DFT results

Mg$_5$Hg$_3$S$_4$Se$_4$ (R3m), -1.5% equibiaxial strain in (0001) / PBE / volume: 25.9 Å³ per atom
ThRh$_2$Si$_2$ (I4/mmm) / r2SCAN / volume: 17.0 Å³ per atom
SnGePb$_6$ (Amm2) / MACE-MPA-0 (machine-learned potential) (remark: doubtful: it relaxed to a cell whose proportions differ from the given one's by over 8%) / volume: 32.2 Å³ per atom
SiGe (P2$_1$/m), +2.4% equibiaxial strain in (001) / GFN1-xTB (tight binding) / volume: 23.9 Å³ per atom
Cd2SSe (P3m1) / Stillinger-Weber (force field) / volume: 26.2 Å³ per atom
Ag$_{12}$Sn$_3$Sb (Pmm2), -0.8% uniaxial strain parallel to [001] / PBEsol / volume: 18.2 Å³ per atom
Y5Si3 (P63/mcm) / PBEsol / volume: 23.9 Å³ per atom
hexagonal CdSe / r2SCAN / volume: 28.9 Å³ per atom; vs measured: volume = 28.05 Å³/atom (diffraction)
HfGeSi2O8 (Immm) / SevenNet-0 (machine-learned potential) / volume: 9.7 Å³ per atom
LiBi$_2$NbO$_6$ (Pm), +2% equibiaxial strain in (010) / PBEsol / volume: 16.4 Å³ per atom
SiO2 (I4/mmm), at 9 GPa / rigid-ion Morse (force field) / volume: 16.5 Å³ per atom; vs measured: SiO2 (P3221) at ambient pressure: volume = 13.03 Å³/atom (diffraction)
AlB2-type ZrB$_2$, -1.2% equibiaxial strain in (0001) / AM05 / volume: 9.9 Å³ per atom; vs measured: unstrained ZrB2 (P6/mmm): volume = 10.18 Å³/atom (diffraction)
Al4As3Sb (Pmm2) / PET-MAD-S 1.6 (machine-learned potential) / volume: 24.5 Å³ per atom
Hg$_2$TeS (P4/mmm) / CHGNet 0.3.0 (machine-learned potential) (remark: doubtful: it relaxed to a cell whose proportions differ from the given one's by over 8%) / volume: 27.1 Å³ per atom
CsSrF$_3$ (Pm-3m) / PBE / volume: 22.9 Å³ per atom
SC16 GaAs, at 1 GPa / Tersoff (force field) / volume: 20.6 Å³ per atom; vs measured: GaAs (F-43m) at ambient pressure: volume = 22.59 Å³/atom (diffraction)